monoclinic Rb2KScF6: calculated and measured properties

Volume
- calculated, HSE: 18.72 Å³/atom
- calculated, r²SCAN: 18.22 Å³/atom
- measured: 18.17 Å³/atom (150 K, diffraction)